{"formula": "GdFeO3 perovskite", "xc": "r²SCAN", "mean atomic volume [Å³ per atom]": 11.5, "observed": "volume = 11.50 Å³/atom (diffraction)"}
{"formula": "SnNb2O6", "sg": "C2/c, No. 15", "xc": "RPBE", "mean atomic volume [Å³ per atom]": 13.9, "observed": "volume = 12.87 Å³/atom (diffraction)"}
{"formula": "LiZnP", "sg": "F-43m, No. 216", "xc": "PBE0", "mean atomic volume [Å³ per atom]": 15.6, "observed": "volume = 16.08 Å³/atom (diffraction)"}
{"formula": "SrHI3O9", "sg": "P2_1/c, No. 14", "xc": "optB86b-vdW", "mean atomic volume [Å³ per atom]": 14.6}
{"formula": "L12 TaRh3", "xc": "B3LYP", "mean atomic volume [Å³ per atom]": 14.9, "observed": "volume = 14.38 Å³/atom (diffraction)"}
{"formula": "hexagonal NbB2", "xc": "PBE+D3", "mean atomic volume [Å³ per atom]": 9.0}
{"formula": "GdIn3", "sg": "Pm-3m, No. 221", "xc": "LDA", "mean atomic volume [Å³ per atom]": 23.1}
{"formula": "CsCl-type RhAl", "xc": "vdW-DF2", "mean atomic volume [Å³ per atom]": 14.3}